Al₂Si₂O₇ (space group Pnma) was studied in r2SCAN meta-GGA, where its ΔH_f equals -3.1 eV/atom. Measurements on Al2Si2O7 (metakaolinite) find a formation enthalpy of -3341 kJ/mol (298 K).
Within r2SCAN meta-GGA, BaPtAl₄Si₂ (space group P4/mmm) is found to have a bulk modulus B_0 of 94 GPa.
IrOsSbTeSeS (100) (space group Pc) was studied in r2SCAN meta-GGA, where its surface energy equals 1.1 J m-2.
BeAl₂SiP₄ (space group Pc) (carriers: holes) was studied in PBEsol, with the gap widened to HSE06's, where its high-frequency dielectric constant with the band gap corrected to the HSE06 value equals 8.0 and its static relative permittivity ε_r with the bandgap opened to match HSE06 equals 9.7.
LiCrF₆ (space group P-1) was studied in r2SCAN+U+rVV10, where its bulk modulus B_0 equals 18 GPa.
Gd7HfV7SiO32 (space group Fmm2) was studied in HSE06 hybrid DFT (remark: the magnetic order is undecided), where its magnetization M equals 0.1 μ_B/atom.
The (21-31) surface of MoO3 (space group R3c) was studied in r2SCAN+U, where its surface energy equals 0.6 J m-2.
LaYI₂Cl₄ (space group R32) was studied in HSE06 hybrid DFT, where its volume per atom equals 46 Å^3/atom.
Fe₂CoAu (space group P4/nmm) was studied in r2SCAN meta-GGA, where its ρ equals 11.57 g/cc, its energy above the lowest-energy combination of other phases equals 72 meV/atom, its cohesive energy per atom equals 4.42 eV/atom and its DOS at the Fermi level equals 0.66 per eV per atom.
Sr₂BeAs₂ (001) (space group Pmmn) was studied in r2SCAN+rVV10, where its surface energy equals 0.7 J m-2.
Nd₂Te₃O₁₂ (space group P-3m1) was studied in r2SCAN meta-GGA (remark: 4f moments left out), where its magnetization M equals 0.0 μ_B/atom.
Within r2SCAN+rVV10, Mg₇O₆(OH)F (space group P-3m1) (remark: or more) is found to have a largest principal value of the conduction-band effective mass tensor of 50 mₑ and a maximum eigenvalue of the hole effective-mass tensor of 50 mₑ.
Within r2SCAN meta-GGA, SrCaBiTaO₆ (01-12) (space group R3) is found to have a surface energy of 1.0 J m-2.
Within HSE06 hybrid DFT, NdInO₃ perovskite (remark: 4f levels left out) is found to have a calculated minimum direct band gap of 4.26 eV and a calculated band gap with SOC of 4.25 eV. Measurements on it find a band gap of 4.13 eV (orthorhombic perovskite, ceramic, diffuse reflectance spectroscopy) and an optical gap of 4.13 eV (powder, diffuse reflectance).
ZnGe₂I₆ (space group Fdd2) was studied in r2SCAN+rVV10, where its modulus of elasticity in shear equals 10 GPa and its Young's modulus (Y) equals 26 GPa.
CaNdGa₃O₇ (space group P2₁) was studied in HSE06 hybrid DFT (remark: without spin-orbit coupling), where its electron complexity factor (HSE06) equals 1, its effective mass m* of electrons along the axis of smallest mass from the HSE06 hybrid functional equals 0.40 mₑ, its largest principal electron effective mass (HSE06) equals 0.42 mₑ, its minimum vertical separation between the two lowest conduction bands near the CBM (HSE06) equals 1.46 eV, its assured electron Fermi-surface complexity factor N_v*K* at the HSE06 level equals 1 and its assured electron density-of-states effective mass (HSE06) equals 0.40 mₑ.
Cd₁₆Zn₁₅InNTe₃₁ (space group Cm) was studied in HSEsol, where its volume per atom equals 30 Å^3/atom.
Lu₂Ir₃Al₉ (110) (space group Cmcm) was studied in r2SCAN meta-GGA, where its surface energy equals 1.8 J m-2.
NaHf3TaC3S2 (space group R3m) was studied in r2SCAN meta-GGA, where its bulk modulus B_0 equals 149 GPa.
Within r2SCAN+D4, the (11-20) surface of BiCu2SbS4 (space group P3m1) is found to have a valence band maximum below the vacuum level of 4.7 eV.
Within r2SCAN meta-GGA, B₃AsP₂ (space group Cc) is found to have a ρ of 3.81 g/cc, an energy above the lowest-energy combination of other phases of 15 meV/atom and a cohesive energy per atom of 5.05 eV/atom.
The H interstitial in FePt₈ (space group I4/mmm) was studied in r2SCAN meta-GGA, where its single-atom hydrogen binding energy in the host equals -0.55 eV, its volume change on inserting one H atom equals 4.1 Å³, its difference in total cell magnetic moment (with minus without one interstitial H atom) equals -0.02 μ_B and its total moment difference M_tot(host) − M_tot(host + one H atom) equals 0.02 μ_B.
HgGe₇V₁₆O₄₈ (space group P-1) was studied in r2SCAN+U, where its modulus of elasticity in shear equals 72 GPa and its Young's modulus (Y) equals 189 GPa.
Within r2SCAN meta-GGA, α-BiTaO₄ is found to have an equilibrium crystal shape (ECS) elongation of 1.12, a particle flatness (Wulff model) of 1.06, an area fraction of the dominant facet family in the Wulff shape of 30 %, a mean specific surface energy of the Wulff polyhedron of 0.87 J m-2, an energy of formation of a 5 nm nanocrystal of -2.327 eV/atom and a sphericity of the equilibrium crystal shape of 0.91.